- D019 Ti3Ga, +1.5% biaxial strain parallel to (0001), zero out-of-plane strain: DFT-LDA computed band-gap energy 0.00 eV
- thallium gallium telluride TlGaTe2, freestanding sheet, uniaxial strain of +0.75% in the sheet plane, transverse to the shortest primitive vector: DFT (PBE) (remark: doubtful) ionization energy 4.68 eV
- Ga2AlAs3 (Imm2): DFT (PBEsol) cell volume per atom 22.8 Å³ per atom
- intermetallic Li3Al2Bi2 (C2/m, #12): SevenNet-l3i5 (machine-learned potential) (remark: doubtful: it relaxed to a cell whose proportions differ from the given one's by over 8%) cell volume per atom 24.9 Å³ per atom
- ordered GaAs0.5P0.5 (Cm, #8), +2% axial strain along [001] at fixed cross-section: revPBE+D3 electron effective mass 0.08 m_0
- intermetallic Pd2Ni3 (Immm, #71), ferromagnetic (110) planes stacked antiferromagnetically: DFT-LDA largest local spin magnetic moment μ_spin 0.449 μB
- HfWCSi (R3m, #160), -1% (0001) biaxial strain: PET-OMAD-S (machine-learned potential) cell volume per atom 13.8 Å³ per atom
- D022 TaAl3 (I4/mmm, #139), -1% [110] uniaxial strain: DFT (PBEsol) min. optical phonon freq. at Γ (imag. as negative) 163.1 cm-1
- CdHgS2 (P3m1), +2.4% biaxial strain in the (10-10) plane: DFT (PBEsol) min. optical phonon freq. at Γ (imag. as negative) 33.14 cm-1
- tin selenide SnSe2 (I-42d, #122): RPBE (remark: doubtful) hole effective mass mh* harmonically averaged over directions 0.607 m_0
- hafnium niobium oxide HfNbO4 (P-4m2, #115): DFT (r2SCAN) (remark: doubtful: it includes the strain energy of another functional's geometry) formation enthalpy -3.23 eV per atom
- indium aluminum nitride In2AlN3 (P-3m1, #164): DFT-LDA computed smallest direct gap 1.451 eV
- NaSnN (P63mc), -3% uniaxial strain along [0001]: revPBE cell volume per atom 17.9 Å³ per atom [expt.: unstrained NaSnN (P63mc): volume 17.44 Å³/atom (220 K, diffraction)]
- ordered Mg0.75Hg0.25F2 (C2/m, #12): SevenNet-l3i5 (machine-learned potential) cell volume per atom 12.7 Å³ per atom
- calcium hafnium tin oxide Ca2HfSnO6 (Amm2, #38): RPBE (remark: doubtful) hole effective mass mh* harmonically averaged over directions 1.681 m_0
- intermetallic BaAgBi (P63/mmc, #194): MACE-MPA-0 (machine-learned potential) cell volume per atom 33.6 Å³ per atom [expt.: volume 32.39 Å³/atom (diffraction)]
- intermetallic RuCo8Ni (P3m1, #156): WC DOS within ~0.2 eV of EF 0.963 states/eV per atom, degree of spin polarisation around EF -44.17 %, largest local spin magnetic moment μ_spin 1.706 μB
- sodium copper gallium oxide NaCuGa2O4 (P-6m2, #187): PW91 (remark: doubtful) DOS within ~0.2 eV of EF 0.098 states/eV per atom
- intermetallic Ru4RhCoAl6 (P4mm, #99), +2.25% (001) biaxial strain: PET-OMat-S (machine-learned potential) cell volume per atom 13.6 Å³ per atom
- Sr2HfZrO6 (P4/mmm): DFT (PBEsol) formation enthalpy -3.42 eV per atom
- intermetallic MgHfZr2 (Pmm2, #25), external pressure of 8 GPa: MACE-MPA-0 (machine-learned potential) cell volume per atom 20.7 Å³ per atom
- TiMoS4 (Cm): r²SCAN+D3(BJ) formation enthalpy -1.15 eV per atom
- LaZnSbSe (P4/nmm, #129): DFT (r2SCAN) formation enthalpy -1.11 eV per atom
- tantalum niobium nitride Ta2Nb5N7 (C2/m, #12): MACE-MPA-0 (machine-learned potential) isotropic shear modulus μ (Hill approximation) 72.85 GPa, Young's modulus E in the Hill approximation 197.2 GPa
- ordered Sc0.6In0.4N (R-3m, #166), -2.4% (0001) biaxial strain: DFT (PBEsol) strain component in the direction normal to (0001) 1.337 %
- intermetallic TiMo3Co8 (P-4m2, #115), +2% (001) biaxial strain: PET-OMat-S (machine-learned potential) energy relative to the unstrained structure 10.58 meV atom⁻¹, mean in-plane stress σ∥ (positive = tensile) 6.810 GPa
- PdPt5GeSi5 (Pm, #6): PET-OMat-S (machine-learned potential) formation enthalpy -0.54 eV per atom
- intermetallic Os3Ga (Fm-3m, #225): DFT (PBEsol) formation enthalpy 0.46 eV per atom
- chalcopyrite CuGaSe2 (I-42d): DFT-LDA a-axis length 5.525 angstrom, unit-cell edge length c 10.99 angstrom, ρ_calc 5.764 g/cm^3, mean nearest-neighbour (NN) spacing 2.373 angstrom [expt.: a = 5.618, c = 11.01 Å (chalcopyrite, 298 K), density 5.45 g/cm³ (chalcopyrite)]
- SnC (P63mc), +3% biaxial strain in the (0001) plane: GW (G0W0@PBE) computed band-gap energy 0.83 eV
- rubidium barium vanadium oxide RbBaVO3 (Cmce, #64): PBE+U net magnetization 0.00 Bohr magnetons per atom
- Sc2SeTe2, sheet, -2.4% uniaxial strain in its plane, at right angles to a shortest lattice vector: DFT (PBE) computed band-gap energy 0.53 eV